DFT results

1. Gd3SnGe4 [P-62c]: PBE+U net spin moment 0.0 Bohr magnetons per atom
2. face-centered cubic Ta: WC V/N 18 Å³/atom; vs expt.: Ta (P-421m): volume = 18.41 Å³/atom (diffraction)
3. ZnSiN2 [R3m], -1% biaxial strain in the (0001) plane: HSE06@PBE theoretical lowest direct bandgap 2.130 eV
4. monoclinic HfZrO4 [Pc, no. 7]: GW (G0W0@PBEsol) theoretical lowest direct bandgap 5.893 eV
5. monoclinic ZrPtS4 [P2/m, no. 10]: PBE+D3(BJ) harmonic average of the effective mass of holes over crystal directions 0.531 mₑ
6. monoclinic GaSbTe3 [C2/m, no. 12]: r2SCAN+D3(BJ)-ATM (remark: doubtful: it includes the strain energy of another functional's geometry) formation enthalpy -0.1 eV per atom
7. BaMoSb2 [I4/mmm]: PBEsol (remark: doubtful) density of states within about 0.2 eV of the Fermi energy 0.558 states/eV per atom
8. monoclinic Li3Fe2F7 [C2/c, no. 15]: PBE+U V/N 11 Å³/atom
9. hexagonal Mn3Cu3SbP2 [P-6, no. 174]: MACE-MPA-0 (machine-learned potential) (remark: not the ground state) isotropic shear modulus μ (Hill approximation) 27.35 GPa, VRH Young's modulus 72.46 GPa, c11 112.9 GPa, c12 62.92 GPa, c13 40.23 GPa, c33 109.7 GPa
10. rhombohedral In5Ga2PAs6 [R3m, no. 160], (0001) in-plane biaxial strain of +0.75%: GFN1-xTB (tight binding) V/N 26 Å³/atom
11. TaVN2 [P-6], +1.5% uniaxial strain along [0001]: PBE V/N 11 Å³/atom
12. monoclinic PtCuAl2 [P2/m, no. 10], (001) in-plane biaxial strain of -3%: LDA density of states within about 0.2 eV of the Fermi energy 0.356 states/eV per atom, average Fermi velocity 6.875 10⁵ m/s, total energy per atom referenced to zero strain 25.93 meV/atom, average in-plane stress (σxx + σyy)/2 (tensile > 0) -10.67 GPa
13. rhombohedral Ge2SSe [R-3m, no. 166]: PET-MAD-S 1.6 (machine-learned potential) formation enthalpy -0.1 eV per atom
14. monoclinic AlGa3O6 [Cm, no. 8]: PBEsol formation enthalpy -2.3 eV per atom
15. monoclinic La4CuAlO8 [C2/m, no. 12], (010) in-plane biaxial strain of -1.2%: PBEsol V/N 13 Å³/atom
16. rhombohedral MgGeO3 [R32, no. 155], (11-20) in-plane biaxial strain of +1.6%, no out-of-plane cell relaxation: r2SCAN theoretical lowest direct bandgap 3.532 eV; vs expt.: unstrained MgGeO3 (Pbca): optical gap = 5.68 eV (polycrystal, 295 K, diffuse reflectance)